Calculated properties

rhombohedral Bi2 Mg1 Te4 in R-3m / hybrid DFT (HSE06) / calculated smallest valence-to-conduction band separation at the same k-point: 1.36 eV
tetragonal Br1 O1 Sm1 in P4/nmm / r²SCAN+rVV10 / volume: 20.5 Å^3/atom; vs measured: volume 20.50 Å³/atom (diffraction)
monoclinic Mo1 Te2 in P2_1/m / r²SCAN+rVV10 / formation enthalpy: -0.29 eV atom⁻¹; vs measured: formation enthalpy -84 kJ/mol (powder, 298.15 K, quoted from O'Hare and Hope)
monoclinic Ir15 Li2 Mo3 in C2/m / DFT (r2SCAN) / volume: 14.1 Å^3/atom
orthorhombic Cl3 Ga1 Mg1 in Pnma / DFT (r2SCAN) / net magnetization: 0.00 Bohr magnetons per atom
tetragonal Br1 F1 Tl2 in I-4m2 / rev-vdW-DF2 / formation enthalpy: -1.26 eV atom⁻¹
monoclinic Cs2 O1 S2 Si1 in C2/m / r²SCAN+rVV10 / highest zone-centre vibrational wavenumber excluding the longitudinal-optical (LO) shift: 808 1/cm / dominant Raman peak position (120–400 cm⁻¹ window): 365 1/cm / Raman efficiency of the most intense line between 120 and 400 cm⁻¹: 86.8 10⁻⁹ per cm and steradian / Raman efficiency summed over all non-longitudinal modes between 120 and 400 cm⁻¹: 214.7 10⁻⁹ per cm and steradian / integrated intensity of the strongest Raman peak between 120 and 400 cm⁻¹ relative to the whole spectrum: 30 %
monoclinic Li2 O6 Sb1 Ta1 in P2/c / hybrid DFT (HSE06) / calculated smallest valence-to-conduction band separation at the same k-point: 5.06 eV
RuO4 in R3c / hybrid DFT (HSE06) / calculated smallest valence-to-conduction band separation at the same k-point: 3.17 eV
ScMoC2 in Pmmn / DFT (r2SCAN) / formation energy with respect to competing phases: 27 meV per atom / DOS at the Fermi level: 0.52 per eV per atom
rhombohedral Ag1 Br6 In1 Mg1 in R3 / optB86b-vdW / net magnetization: 0.00 Bohr magnetons per atom
GaGeTe in R-3m / vdW-DF3-opt2 / volume: 28.1 Å^3/atom
Na2SrP6 in P6/mmm / DFT (r2SCAN) / density: 2.40 g/cm³ / formation energy with respect to competing phases: 48 meV per atom / E_coh: 3.25 eV atom⁻¹
TlBeF3 in Cmc21 / DFT (r2SCAN) / net magnetization: 0.00 Bohr magnetons per atom
monoclinic Br6 In3 Li1 in P2_1/c / r²SCAN+rVV10 with independent particles and HSE06's gap, where absorption reaches 1 per μm (remark: by direct transitions alone, 0.39 eV above the indirect gap) / absorption onset (α = 1 μm⁻¹): 2.58 eV
goethite (FeO(OH)) / r²SCAN+U / density: 4.23 g/cm³ / formation energy with respect to competing phases: -13 meV per atom; vs measured: density 4.3 g/cm³ (goethite (α))
orthorhombic B2 Mo1 in Pmmn / DFT (r2SCAN) / density: 6.84 g/cm³ / E_coh: 6.35 eV atom⁻¹ / DOS at the Fermi level: 0.173 per eV per atom; vs measured: B2 Mo1 (hexagonal, P6/mmm): density 7.78 g/cm³ (theoretical density), cohesive energy 6.55 eV per atom (atomization energy from thermochemical data at 298 K)
hexagonal Sb2Te in P-3m1 / r²SCAN+rVV10 / Q_LSP (−ε′/ε″) at 633 nm: 0.22 / reflectance at 633 nm: 72 % / visible light transmittance of a film 10 nm thick: 9 % / reflectivity difference ΔR between polarisations at λ = 633 nm: 1 points / average interband ε_2 from 800 to 2500 nm: 49.4 / mean absorption cross section per unit volume of a small sphere in water at wavelengths from 700 to 1350 nm: 1.9 μm² per μm³
tetragonal B2 Be1 Cu1 Mo1 in I-4m2 / DFT (r2SCAN) / density: 7.06 g/cm³ / formation energy with respect to competing phases: 127 meV per atom / E_coh: 5.32 eV atom⁻¹ / DOS at the Fermi level: 0.35 per eV per atom
tetragonal In2 Li1 Mg1 in P4/mmm / r²SCAN, for the best-conducting or the mean polarisation / E_pl of the lowest plasmon mode (best-conducting or average polarization): 11.50 eV
rhombohedral Br3 Ca1 Ga1 in R3c / optB86b-vdW / formation enthalpy: -1.47 eV atom⁻¹
rhombohedral Br2 Ca3 S2 in R-3m / HSE06 with spin-orbit coupling where it matters / effective mass of electrons: 0.76 m_e
monoclinic N3 Na1 in C2/m / DFT (PBEsol) / density: 1.87 g/cm³; vs measured: N3 Na1 (hexagonal, R-3m): density 1.846 g/cm³ (293 K)
orthorhombic Li1 Sb1 Sr1 in Pnma / a calculation of effective masses (r²SCAN on HSE06+D3's structure, without spin-orbit coupling) / direction-averaged hole mass: 0.33 m_e / m*_DOS,e: 0.63 m_e / m*_e along the lightest axis: 0.21 m_e / maximum directional electron effective mass: 1.35 m_e / energy separation to the next conduction band at the CBM: 0.57 eV / DOS effective mass m_d* for holes: 0.40 m_e